Simulation summary

When the Se<sub>I</sub> defect in MoPI in P6<sub>3</sub>mc (25% Se) is calculated with PBE+D3(BJ), the density of states within about 0.4 eV of the Fermi energy is 0.348 states/eV per atom.
We ran HSE06 on the neutral V<sub>N</sub> defect (site 2 of 2) in BN in P-6m2 (48-atom cell) and found that its computed maximum gap around the Fermi energy is 3.163 eV, its computed gap between the highest occupied and lowest unoccupied levels is 0.769 eV, its net magnetic moment of the simulation cell (spin only) is 1 μ_B and its maximum local spin moment is 0.099 μ_B. Experimentally, undoped BN (P-6m2) has an optical gap of 6.04 eV (deep-UV cryogenic micro-photoluminescence of the exciton).